First-principles data

| Compound | Symmetry | Functional | Result | experiment |
|---|---|---|---|---|
| monoclinic O4 Os1 Y1 | P2/c | r²SCAN | net moment 0.00 μB per atom | - |
| hexagonal Cs1 Li1 Pt1 | P6$_{3}$/mmc | r²SCAN | energy of formation -0.14 eV per atom | - |
| Sr2NiMnO6 | Fm-3m | r2SCAN+U | density 5.66 g/cm³; states at Fermi level 0.55 per eV per atom | - |
| monoclinic Ca1 Hf1 Lu2 O6 | P2$_{1}$ | r²SCAN | energy of formation -3.71 eV per atom | - |
| orthorhombic Cs2 O11 Ta4 | Imm2 | r²SCAN | calculated band gap 3.39 eV | - |
| V3OsB4 | Pmm2 | PBE | bulk modulus 289 GPa | - |
| orthorhombic Bi1 I1 Se1 | Pnma | r2SCAN+D4 | volume 33.7 Å³ per atom | volume 32.34 Å³/atom (293 K, diffraction) |
| monoclinic As2 F7 Rb1 | C2/m | r²SCAN | energy of formation -2.44 eV per atom | - |